{"compound": "TaTiN", "space_group": "P-3m1", "method": "LAK", "V/N [Å³ per atom]": 13.2}
{"compound": "LaYBi2", "space_group": "C2/m", "method": "r2SCAN meta-GGA", "V/N [Å³ per atom]": 34.2}
{"compound": "HP-Bi2O3", "space_group": "P31c", "system": "+1.6% biaxial strain in the (0001) plane", "method": "HSE06 hybrid DFT", "V/N [Å³ per atom]": 16.8, "observed": "unstrained Bi2O3 (P-421c): volume = 16.88 Å³/atom (diffraction)"}
{"compound": "PSeCl", "space_group": "R3m", "method": "vdW-DF", "V/N [Å³ per atom]": 25.5}
{"compound": "CdI2-type GeI2", "space_group": "P-3m1", "method": "r2SCAN+rVV10", "V/N [Å³ per atom]": 35.6, "observed": "GeI2 (P-6m2): volume = 32.94 Å³/atom (diffraction)"}
{"compound": "TaCoGe", "space_group": "P63mc", "method": "SevenNet-l3i5 (machine-learned potential)", "V/N [Å³ per atom]": 14.6}
{"compound": "A15 V3Ir", "method": "r2SCAN+SOC", "V/N [Å³ per atom]": 13.4, "observed": "volume = 13.70 Å³/atom (diffraction)"}
{"compound": "MnGaSi", "space_group": "I4/mmm", "method": "DFT-LDA", "V/N [Å³ per atom]": 12.8}
{"compound": "Cu6TaVS8", "space_group": "P-4m2", "method": "PET-OMat-S (machine-learned potential)", "V/N [Å³ per atom]": 20.5}
{"compound": "Ca8CdPd3", "space_group": "P422", "method": "r2SCAN meta-GGA", "V/N [Å³ per atom]": 28.9}
{"compound": "Ag2HgGeSe3Te", "space_group": "Cm", "method": "DFT-LDA", "V/N [Å³ per atom]": 26.4}
{"compound": "double perovskite Ba2InTaO6", "method": "SCAN+rVV10", "V/N [Å³ per atom]": 14.2}